Computed values

At the HISS+SOC level, Mg5ZnTe6 in P-31m (-1% uniaxial strain along [0001]) shows a calculated smallest direct gap of 0.486 eV, an energy relative to the unstrained cell of 0.725 meV/atom and a uniaxial stress, positive in tension of -0.903 GPa.

According to rev-vdW-DF2, In3GaAlP5 in Cm (at 4 GPa) has a calculated smallest direct gap of 1.200 eV.

As measured, GaP (P63mc) has a band gap of 2.19 eV (nanostructure, film, 10 K, photoluminescence excitation). According to r²SCAN+D4, wurtzite GaP in P63mc has a calculated smallest direct gap of 1.774 eV.

According to evGW@r²SCAN, Mg4SeTe3 in I-42m (-0.8% biaxial strain in the (001) plane) has a calculated smallest direct gap of 4.032 eV.

According to M06-SX, BiLuO4 in C2/c (lattice parameters set to ScBiO4 values) has a calculated smallest direct gap of 2.966 eV.

Experimentally, unstrained ZnO (P63mc) has a band gap of 3.2 eV (bulk). At the HSE06 level, wurtzite ZnO in P63mc (+3% shear strain between [1-100] and [11-20]) shows a calculated smallest direct gap of 2.471 eV, an energy relative to the unstrained cell of 1.536 meV/atom and a shear stress of 1.376 GPa.

According to DSH, Mo3SSe4Te in Cm ((100)-plane biaxial strain: -3.6%, cell clamped out of plane) has a calculated smallest direct gap of 1.699 eV.

According to mTASK, Sb2Se2Te in R-3m has a calculated smallest direct gap of 0.772 eV.

As measured, MgTe (F-43m) has a band gap of 3.4 eV (zincblende, direct, low temperature). According to LDA, MgTe in F-43m has a calculated smallest direct gap of 2.185 eV.

At the PBEsol+D3(BJ) level, MgLiP in R-3m shows a calculated smallest direct gap of 1.958 eV.

At the DD-RSH-CAM level, AlGaN2 in P4/nmm (external pressure of 4 GPa) shows a calculated smallest direct gap of 4.341 eV.

According to RS-DDH, Pt2TiS3Se3 in Cm has a calculated smallest direct gap of 0.995 eV.

According to TM, orthorhombic AgCNS (remark: doubtful: it relaxed to a cell whose proportions differ from the given one's by over 8%) has a calculated smallest direct gap of 2.417 eV.

According to r²SCAN+SOC, SnCdCu2S2Te2 in Fmm2 (remark: doubtful: the gap is so narrow that the bands may be crossed or inverted) has a calculated smallest direct gap of 0.021 eV.

According to PBEsol, PdSrH2 in R-3m has a calculated smallest direct gap of 0.739 eV.

In experiments on BeO (P63mc), the band gap is 10.6 eV. At the HSE06 level, BeO in I4/m shows a calculated smallest direct gap of 8.421 eV.

At the evGW0@r²SCAN level, tetragonal TiPbO3 (+2% [100] uniaxial strain, lateral dimensions fixed) shows a calculated smallest direct gap of 4.066 eV.

At the HSE06 level, Au2BaSiSe2Te2 in C2 shows a calculated smallest direct gap of 1.595 eV.

Measurements on ZrSe2 (P-3m1) find a smallest direct gap of 1.61 eV. According to SCAN+rVV10, ZrSe2 in P63mc has a calculated smallest direct gap of 1.389 eV.

Experiment gives unstrained CdTe (F-43m) a band gap of 1.5 eV (bulk). According to DD-RSH-CAM, cinnabar-type CdTe in P3121 (-0.5% uniaxial strain along [1-100]) has a calculated smallest direct gap of 1.084 eV.

When Al0.5In0.5N (alloy, wurtzite, P63mc) is measured, the optical gap is 2.56 eV (film, sputtered on sapphire, degenerate n-type 10^20-10^21 cm-3, Burstein-Moss shifted). According to RS-DDH, AlInN2 in Pmn21 has a calculated smallest direct gap of 2.428 eV.

According to HSE06, Zn2HgCdSe4 in P-42m (lattice parameters set to CdHgZn2S4 values) has a calculated smallest direct gap of 1.692 eV.

According to LDA, BeZnSe2 in P3m1 (-3% uniaxial strain along [0001]) has a calculated smallest direct gap of 2.197 eV.

According to HSE06, AlBNP in P3m1 (+1.5% equibiaxial strain in (0001)) has a calculated smallest direct gap of 2.205 eV.